When monoclinic RbAgAu2Se2 [C2/m, No. 12] is calculated with optB88-vdW, the volume is 29.4 Å³ per atom.

In the lab, Bi2S3 (Pnma) shows a volume of 25.35 Å³/atom (diffraction). When rhombohedral Bi2S3 [R-3c, No. 167] is calculated with DFT (PBEsol), the volume is 27.2 Å³ per atom.

When orthorhombic HfTi2N2 [Immm, No. 71] (pressure: 5 GPa) is calculated with HISS, the volume is 11.8 Å³ per atom.

In the lab, VSe (P63/mmc) shows a volume of 16.59 Å³/atom (diffraction). We ran DFT-LDA on VSe [Pnma] and found that its volume is 14.9 Å³ per atom.

We ran DFT (PBEsol) on hexagonal ThTlInF6 [P-6, No. 174] (biaxially strained by +3% in the (0001) plane) and found that its volume is 17.8 Å³ per atom.

We ran r2SCAN meta-GGA on TiWGeSi3 [C2] and found that its volume is 14.1 Å³ per atom.

When HfSnGe2O8 [Cmmm] is calculated with r2SCAN meta-GGA, the volume is 10.8 Å³ per atom.

We ran DFT (PBEsol) on Ba2SSe [R-3m] (-0.8% uniaxial strain along [0001]) and found that its volume is 33.5 Å³ per atom.

When monoclinic In2H2O2SeS [Pm, No. 6] is calculated with r2SCAN meta-GGA, the volume is 16.5 Å³ per atom.

When orthorhombic Y2Fe4Si3Ge [Amm2, No. 38] is calculated with GAM, the volume is 14.5 Å³ per atom.

We ran HSE06 hybrid DFT on tetragonal Fr2AsOCl4F [I4mm, No. 107] (-2.4% [001] uniaxial strain) and found that its volume is 30.8 Å³ per atom.

When rhombohedral Ag2PbSe2O8 [R-3m, No. 166] is calculated with DFT (PBEsol), the volume is 13.7 Å³ per atom.